First-principles data

We ran GAM on the HfFeB₄(0 1 0) surface (Cmmm) (slab thickness = 9.0 Å) and found that its E_vac − E_F is 4.7 eV.

We ran r2SCAN meta-GGA on the (110) surface of Ba2AuCu (Amm2) (9.7 Å film) and found that its E_vac − E_F is 2.4 eV.

We ran r2SCAN meta-GGA on the Rh₂B(0 1 0) surface (Pnma) (slab thickness = 7.5 Å) and found that its E_vac − E_F is 4.9 eV.

When the Hf₄FeSi(1 1 0) surface (P4/mcc) (slab thickness = 9.0 Å) is calculated with r2SCAN+rVV10, the E_vac − E_F is 3.3 eV.

We ran HSE06 hybrid DFT on the HfCoSi(0 0 1) surface (Pnma) (slab thickness = 7.0 Å) and found that its E_vac − E_F is 3.8 eV.

When the (10-10) surface of ScRu3Sn2 (P-3m1) (11.7 Å film) is calculated with r2SCAN meta-GGA, the E_vac − E_F is 4.0 eV.

We ran r2SCAN meta-GGA on the Pd₃AuCu(0 0 1) surface (C2/c) (slab thickness = 6.7 Å) and found that its E_vac − E_F is 5.2 eV.

When a freestanding sheet of NbTi₂Mo₂S₁₀ (Cm) (1-layer) is calculated with r2SCAN+D3(BJ)-ATM, the E_vac − E_F is 6.2 eV.

When a sheet of ScGeSe3 (Cmc21) (2 layers) is calculated with HSE06 hybrid DFT (remark: doubtful), the E_vac − E_F is 5.6 eV.

When the Cr₈Rh(1 0 1) surface (I4/mmm) (slab thickness = 10.8 Å) is calculated with HSE06 hybrid DFT, the E_vac − E_F is 3.9 eV.

We ran DFT-LDA on the Ba₂PdO₃(0 0 1) surface (Immm) (slab thickness = 13.2 Å) and found that its E_vac − E_F is 2.6 eV.

We ran N12 on the YCuBi₂(1 0 0) surface (P4/nmm) (slab thickness = 6.7 Å) and found that its E_vac − E_F is 3.7 eV.

We ran HSE06 hybrid DFT on the (010) surface of Au3GaSn (P21/m) (8.4 Å film) and found that its E_vac − E_F is 4.6 eV.

As measured, TaSe2 (P63/mmc) has a work function of 5.5 eV (film, 4 layers, in-situ ultraviolet photoemission). When a freestanding sheet of TaSe₂ (tantalum diselenide) (P6̄m2) (3 layers thick) is calculated with DFT-LDA (remark: doubtful: the cells may differ in a second way, such as a distortion that only some of them made, so their differences needn't come from the stated change), the E_vac − E_F is 5.8 eV.

When the NbNiAs(1 0 0) surface (Pnma) (slab thickness = 6.2 Å) is calculated with r2SCAN meta-GGA, the E_vac − E_F is 4.8 eV.

When the (10-11) surface of Pt3Ag2 (R-3m) (9.6 Å film) is calculated with rev-vdW-DF2, the E_vac − E_F is 5.3 eV.

We ran r2SCAN meta-GGA on the Ni₄Si(1 1 0) surface (I4/m) (slab thickness = 11.5 Å) and found that its E_vac − E_F is 4.5 eV.

When a slab cut parallel to the (001) plane of RuIr₃Co (thickness t ≈ 10 Å (ordered-cell indices), Ni substitution at the outermost Ir sites) is calculated with DFT-LDA, the E_vac − E_F is 4.9 eV.

We ran DFT-LDA on the Pt₅Ni₄Cu(1 1 0) surface (P4/mmm) (slab thickness = 5.7 Å) and found that its E_vac − E_F is 5.4 eV.

We ran rev-vdW-DF2+SOC on a freestanding sheet of MnSbTe (P3m1) (3 layers thick) (remark: doubtful) and found that its E_vac − E_F is 5.0 eV.

We ran GGA-PBEsol on the (100) surface of Y2RuF2 (I4/mmm) (5.2 Å film) and found that its E_vac − E_F is 3.1 eV.

When the Hf₂Zr₃C₅(1 0 0) surface (C2/m) (slab thickness = 19.0 Å) is calculated with HSE06 hybrid DFT, the E_vac − E_F is 3.6 eV.

When the (100) surface of Ti2Pt3Zn (C2/m) (4.1 Å film) is calculated with DFT-LDA, the E_vac − E_F is 4.0 eV.

We ran GGA-PBEsol on the Ta₂Mo₅(1 0 1) surface (I4/mmm) (slab thickness = 9.4 Å) and found that its E_vac − E_F is 3.8 eV.

We ran r2SCAN meta-GGA on a slab cut parallel to the (001) plane of CoNi₂ (ca. 10 Å thick) and found that its E_vac − E_F is 4.7 eV.

When a slab cut parallel to the (100) plane of Ir₃Co (thickness ~8 Å, Ni replacing the outermost Co atoms) is calculated with HSE06 hybrid DFT (remark: doubtful), the E_vac − E_F is 5.2 eV.

When the ZrNiGe(112̄0) surface (P6₃mc) (slab thickness = 6.1 Å) is calculated with r2SCAN meta-GGA, the E_vac − E_F is 4.4 eV.

We ran rVV10 on a freestanding sheet of NiTa₂S₆ (C2/m) (2 layers thick) and found that its E_vac − E_F is 5.7 eV.

When the Pt₃Ga(1 0 1) surface (I4/mcm) (slab thickness = 6.7 Å) is calculated with r2SCAN+SOC (remark: doubtful: the cells may differ in a second way, such as a distortion that only some of them made, so their differences needn't come from the stated change), the E_vac − E_F is 5.2 eV.

When the Sr₈Ag(1 0 0) surface (I4/mmm) (slab thickness = 13.7 Å) is calculated with r2SCAN+SOC, the E_vac − E_F is 2.6 eV.

We ran HSE06 hybrid DFT on the (10-10) surface of MgYNi2Si2 (P-3m1) (10.5 Å film) and found that its E_vac − E_F is 4.7 eV.

When the RuRh₄Al₅(1 1 0) surface (P4/mmm) (slab thickness = 4.2 Å) is calculated with r2SCAN+SOC, the E_vac − E_F is 4.8 eV.